Simulation summary

## hcp technetium (P6<sub>3</sub>/mmc, no. 194)
r²SCAN+D4 results
volume: 14 Å³/atom
observed: volume 14.30 Å³/atom (diffraction)

## olivine lithium magnesium phosphate
PBE0 results
volume: 10 Å³/atom
observed: volume 10.05 Å³/atom (diffraction)

## corundum-type Mg4Ta2O9 (P-3c1)
r²SCANh results
volume: 11 Å³/atom
observed: volume 10.82 Å³/atom (diffraction)

## Co1 Sc2 (I4/mcm, no. 140)
optB86b-vdW results
volume: 18 Å³/atom
observed: volume 19.04 Å³/atom (diffraction)

## uranium diarsenide (P4/nmm, no. 129)
rVV10 results
volume: 22 Å³/atom
observed: volume 21.15 Å³/atom (diffraction)

## monoclinic MoO2 (P21/c)
RPBE results
volume: 11 Å³/atom
observed: volume 10.83 Å³/atom (diffraction)

## Rb1 Sb1 (P2<sub>1</sub>2<sub>1</sub>2<sub>1</sub>, no. 19)
optB88-vdW results
volume: 42 Å³/atom
observed: volume 42.17 Å³/atom (diffraction)

## Ag1 Ge1 Yb1 (P-62m, no. 189)
B3LYP results
volume: 23 Å³/atom
observed: volume 19.81 Å³/atom (diffraction)

## lithium perchlorate (Pnma, no. 62)
PET-OMATPES (a learned potential that was trained on r²SCAN), at its own relaxed structure and not DFT's results
volume: 12 Å³/atom
observed: volume 12.05 Å³/atom (diffraction)

## polydymite (trinickel tetrasulfide)
B3LYP results
volume: 17 Å³/atom
observed: volume 16.05 Å³/atom (diffraction)

## skutterudite Ru4CeSb12
GGA-PBE results
volume: 24 Å³/atom

## fluorite-type AuIn<sub>2</sub>
PBEsol, at 300 K with vibrations, on the crystal relaxed again in that results
volume: 24 Å³/atom
observed: volume 22.91 Å³/atom (diffraction)

## DyAs (Fm-3m)
r²SCAN+D4 results
volume: 24 Å³/atom
observed: volume 24.14 Å³/atom (diffraction)

## RhSi (P21/c)
rev-vdW-DF2 results
volume: 13 Å³/atom
observed: volume 13.04 Å³/atom (diffraction)

## Cd6 Yb1 (I23, no. 197)
RPBE results
volume: 25 Å³/atom
observed: volume 22.76 Å³/atom (diffraction)

## hexagonal palladium silicide
HSE06 hybrid DFT results
volume: 14 Å³/atom
observed: volume 13.94 Å³/atom (diffraction)

## chromium gallium carbide (P6<sub>3</sub>/mmc, no. 194)
rev-vdW-DF2 results
volume: 11 Å³/atom

## trinickel boride (Pnma, no. 62)
AM05 results
volume: 9 Å³/atom
observed: volume 9.48 Å³/atom (293 K, diffraction)

## defect stannite HgIn<sub>2</sub>Te<sub>4</sub>
BEEF-vdW results
volume: 38 Å³/atom
observed: HgIn2Te4 (I-4): volume 33.81 Å³/atom (diffraction)

## rock-salt ZrN (Fm-3m)
revPBE results
volume: 12 Å³/atom
observed: volume 11.99 Å³/atom (diffraction)

## Mn3 S12 Sb4 Sm2 (C2/m, no. 12)
rVV10 results
volume: 22 Å³/atom
observed: volume 22.05 Å³/atom (293 K, diffraction)

## Pt2 Tm1 (Fd-3m, no. 227)
OFR2 results
volume: 18 Å³/atom
observed: volume 17.97 Å³/atom (diffraction)

## europium hexaboride (Pm-3m, no. 221)
vdW-DF2 results
volume: 10 Å³/atom
observed: volume 10.51 Å³/atom (diffraction)

## Au3 Hf1 (Pmmn, no. 59)
rVV10 results
volume: 19 Å³/atom